MACE-MPA-0 (machine-learned potential) predicts that A15 Cr<sub>3</sub>Ge (at the lattice parameters of Cr<sub>3</sub>Si) (remark: without LO-TO splitting) has a highest zone-center phonon frequency of 365 cm-1. PBEsol gives rhombohedral GaAlN<sub>2</sub> [No. 160] (remark: without LO-TO splitting) a highest zone-center phonon frequency of 707 cm-1. PET-MAD-S 1.6 (machine-learned potential) gives tetragonal LiFeP [No. 129] (ε_[001] = -1.5%, uniaxial) (remark: without LO-TO splitting) a highest zone-center phonon frequency of 416 cm-1. PBE gives orthorhombic InGa<sub>2</sub>Sb<sub>3</sub> [No. 44] (remark: without LO-TO splitting) a highest zone-center phonon frequency of 202 cm-1. PBEsol predicts that wurtzite MgO [No. 186] (+1.5% [11-20]/[1-100] shear strain) (remark: without LO-TO splitting) has a highest zone-center phonon frequency of 528 cm-1. As measured, unstrained MgO (rocksalt, Fm-3m) has a highest zone-centre phonon of 396 cm⁻¹ (single crystal, 300 K, infrared spectroscopic ellipsometry). PBE predicts that trigonal BeZnSeTe [No. 156] (ε<sub>biax</sub> = +0.75% in the (0001) plane) (remark: without LO-TO splitting) has a highest zone-center phonon frequency of 489 cm-1. PET-OMAD-S (machine-learned potential) gives Al3P2As [P3m1] (remark: without LO-TO splitting) a highest zone-center phonon frequency of 429 cm-1. revTPSS gives B2 BeTi (remark: without LO-TO splitting) a highest zone-center phonon frequency of 498 cm-1. MACE-MPA-0 (machine-learned potential) predicts that monoclinic Si<sub>3</sub>GeSn<sub>2</sub> [No. 8] (remark: without LO-TO splitting) has a highest zone-center phonon frequency of 381 cm-1. PBEsol gives orthorhombic ThSe<sub>2</sub> [No. 62] (remark: without LO-TO splitting) a highest zone-center phonon frequency of 200 cm-1. r2SCAN predicts that tetragonal LaTeCl [No. 129] (ε = -3.6% along [110], all other strain components zero) (remark: without LO-TO splitting) has a highest zone-center phonon frequency of 271 cm-1. PBE predicts that a free-standing 2D crystal of MoSeTe (biaxially strained in plane by +1%) (remark: without LO-TO splitting) has a highest zone-center phonon frequency of 313 cm-1.